Calculated properties

At the r2SCAN+rVV10 level, Mn$_3$Ir (P6$_3$/mmc) shows a volume of 11.3 A^3/atom.

At the LDA level, Co3PtNi2 (P2/m) shows a DOS within ~0.2 eV of E$_F$ of 1.206 states/eV per atom, a spin polarization near the Fermi level of -69.28 % and a maximum spin magnetic moment on a single atom of 1.666 Bohr magnetons.

According to PET-MAD-S 1.6 (machine-learned potential), AgAuB2S4 (No. 82) (remark: without LO-TO splitting) has a top zone-centre optical mode of 629 cm⁻¹.

According to GW (G₀W₀@r2SCAN), C$_{14}$H$_4$S$_{12}$ (P2$_1$) ([100] axis strained uniaxially by -2.4%) has a theoretical minimum vertical band gap of 2.948 eV.

At the r²SCAN level, InGa$_3$N$_2$As$_2$ (R3m) (at a pressure of 4 GPa) (remark: doubtful: the cell's symmetry or starting geometry may have kept it from a lower structure) shows a dilatation ΔV/V of -3.976 %.

At the PET-OMat-S (machine-learned potential) level, NbFe$_2$ (Fd$\bar{3}$m) shows a longitudinal sound velocity v$_l$ (polycrystalline) of 5.074 km s⁻¹, a transverse wave speed c$_T$ in a polycrystalline solid of 2.657 km s⁻¹ and a Debye temperature Θ$_D$ from the average sound velocity of 374.2 K.

According to r2SCAN+D3(BJ), LaLuSi$_2$ (Amm2) has a volume of 22.7 A^3/atom.

According to r²SCAN, hexagonal LiO (P63/mmc) (started as P63/mmc) has a volume of 7.9 A^3/atom. In experiments on it, the volume is 8.47 Å³/atom (diffraction).

At the PET-MAD-S 1.6 (machine-learned potential) level, Cs$_2$Rb$_2$HgSb$_2$ (R$\bar{3}$m) (-1% isotropic strain within the (0001) plane) shows a volume of 51.7 A^3/atom.

According to GGA-PBEsol, MgSn$_2$As$_2$ (Cmc2$_1$) has a maximum first-shell bond length around arsenic of 3.089 angstrom.

According to AM05, Pd5AuBi4 (Immm) (+2.25% shear strain between [010] and [001]) has a DOS within ~0.2 eV of E$_F$ of 0.459 states/eV per atom.

According to r²SCAN, ScTi$_2$In$_3$ (Cmmm) has a theoretical bandgap energy of 0.00 eV.